Within rev-vdW-DF2, GeSi4C5 (space group R3m) (at 0.5 GPa) is found to have a mean atomic volume of 11.7 Å³ per atom.
In experiments on unstrained Ni3Fe (Pm-3m), the volume is 11.14 Å³/atom (diffraction). Ni3Fe (space group I4/mmm) (+1.2% biaxial strain in the (001) plane) was studied in EAM (force field), where its mean atomic volume equals 10.6 Å³ per atom.
In experiments on CrN (Fm-3m), the volume is 8.92 Å³/atom (diffraction). cubic chromium nitride was studied in DFT (PBE) (remark: not the ground state; doubtful), where its mean atomic volume equals 8.9 Å³ per atom.
SnSi2Ge3 (space group Imm2) (-1% uniaxial strain along [001]) was studied in optB88-vdW, where its mean atomic volume equals 24.4 Å³ per atom.
Within CHGNet 0.3.0 (machine-learned potential), Heusler FeCo2Ge (space group Fm-3m) is found to have a mean atomic volume of 11.7 Å³ per atom.
Within DFT (PBE), Cu3GeTe (space group Pmmm) is found to have a mean atomic volume of 19.7 Å³ per atom.
Measurements on unstrained WO3 (P21/c) find a volume of 13.24 Å³/atom (diffraction). Within DFT (PBE), tungsten trioxide (space group Pbca) (+1% uniaxial strain along [001]) is found to have a mean atomic volume of 14.3 Å³ per atom.
Ta2Nb3N5 (space group C2/m) (at 4 GPa) was studied in DFT (r2SCAN), where its mean atomic volume equals 10.6 Å³ per atom.
GeSi5N8 (space group R-3m) (+2.4% biaxial strain in the (0001) plane) was studied in SevenNet-0+D3(BJ) (machine-learned potential), where its mean atomic volume equals 8.9 Å³ per atom.
Within PET-OMAD-S (machine-learned potential), GeSi7C8 (space group P3m1) (-0.75% uniaxial strain along [0001]) is found to have a mean atomic volume of 10.5 Å³ per atom.
In the lab, Sb (R-3m) shows a volume of 30.14 Å³/atom (diffraction). Within DFT-LDA, rhombohedral Sb (space group R-3m) is found to have a mean atomic volume of 29.8 Å³ per atom.
When unstrained ThGa2 (I41/amd) is measured, the volume is 22.10 Å³/atom (diffraction). Within AM05, ThGa2 (space group I41/amd) (-0.8% biaxial strain in the (001) plane) is found to have a mean atomic volume of 21.3 Å³ per atom.